Computed values

DFT-r2SCAN gives LaZnGa (space group P63mc) a volume per atom of 23.1 A^3/atom.
DFT-r2SCAN gives Sr3Pd2As2 (space group Immm) a volume per atom of 27.5 A^3/atom.
DFT-r2SCAN gives lithiowodginite (LiTa3O8) a volume per atom of 11.5 A^3/atom. When it is measured, the volume is 11.41 Å³/atom (diffraction).
DFT-PBE predicts that Ba3Ca2LaSi3 (space group Pmmn) has a volume per atom of 34.3 A^3/atom.
DFT-r2SCAN predicts that ReRh (space group Pmma) has a volume per atom of 14.0 A^3/atom.
DFT-r2SCAN gives CaZnO2 (space group R-3m) a volume per atom of 11.5 A^3/atom.
DFT-r2SCAN gives HfNF (space group P213) a volume per atom of 12.3 A^3/atom.
DFT-r2SCAN predicts that Gd3Y2Pt2Pb (space group I-42m) has a volume per atom of 26.7 A^3/atom.
r2SCAN+rVV10 predicts that Cs2LiScBr6 (space group Fm-3m) has a volume per atom of 31.0 A^3/atom.
r2SCAN+rVV10 gives Cs2PdPt2O4 (space group C2/m) a volume per atom of 20.2 A^3/atom.
DFT-r2SCAN predicts that Pd5AlP (space group P4/mmm) has a volume per atom of 14.7 A^3/atom.
r2SCAN+rVV10 gives rock-salt ZrN (space group Fm-3m) a volume per atom of 12.0 A^3/atom. In the lab, it shows a volume of 11.99 Å³/atom (diffraction).
DFT-r2SCAN predicts that Pb3BrF5 (space group R3m) has a volume per atom of 19.0 A^3/atom.
DFT-r2SCAN predicts that BaIrF6 (space group R-3) has a volume per atom of 14.3 A^3/atom. Experiment gives it a volume of 14.38 Å³/atom (293 K, diffraction).
DFT-r2SCAN gives TaReO6 (space group R3) a volume per atom of 13.5 A^3/atom.
r2SCAN+rVV10 gives Li3LuI6 (space group C2/m) a volume per atom of 32.6 A^3/atom.
r2SCAN+rVV10 gives KCaF3 (space group Pnma) a volume per atom of 16.3 A^3/atom.
DFT-r2SCAN gives YZrV2Si2 (space group P4mm) a volume per atom of 17.6 A^3/atom.
DFT-PBE gives Ba3Rh4Pb4 (space group I4/mmm) a volume per atom of 28.7 A^3/atom.
r2SCAN+rVV10 gives CsInZr2O6 (space group P-31m) a volume per atom of 19.4 A^3/atom.
DFT-r2SCAN predicts that Th2Zr3Pt3 (space group Cmcm) has a volume per atom of 22.6 A^3/atom.
DFT-r2SCAN gives Y2Al5C5 (space group R3m) a volume per atom of 12.7 A^3/atom.
r2SCAN+D4 gives WSeS (space group P-3m1) a volume per atom of 19.5 A^3/atom.
DFT-r2SCAN predicts that La2Cu2Ga2Ge4H (space group P1) (spin-restricted) has a volume per atom of 18.1 A^3/atom.